orthorhombic CoDy2GeSi3 (Cmcm, #63) by DFT (PBE) => volume 19 Å^3/atom
wurtzite indium nitride, uniaxial strain ε = -1.5% along [0001] by PET-OMat-S (machine-learned potential) (remark: without LO-TO splitting) => highest-frequency Γ mode without LO–TO splitting 546 cm-1; vs expt.: InN (F-43m): highest zone-centre phonon = 457 cm⁻¹ (film, Raman scattering)